Calculated properties

Ge₃Si₃N₈ (space group R3̄m, no. 166), neutral germanium-on-silicon antisite defect (Ge_Si) (4-fold site), simulation box of 28 atoms by DFT (PBE) => mean outward shift of the defect site's first shell of neighbours 0.071 Å, largest shift of a host atom 0.082 Å
Sn₃Se₂Te (space group Immm, no. 71), (100) face, 8.7 Å thick film by TPSS => ionization energy 4.35 eV
AlSb (space group I4̄m2, no. 119) by SevenNet-l3i5 (machine-learned potential) => volume 23.6 Å³/atom; vs expt.: AlSb (F-43m): volume = 28.86 Å³/atom (diffraction)
ZrSeF₂ (space group P4/mmm, no. 123), neutral missing zirconium atom (v_Zr), simulation box of 32 atoms by DFT (PBEsol) => mean outward shift of the defect site's first shell of neighbours 0.391 Å, largest shift of a host atom 1.159 Å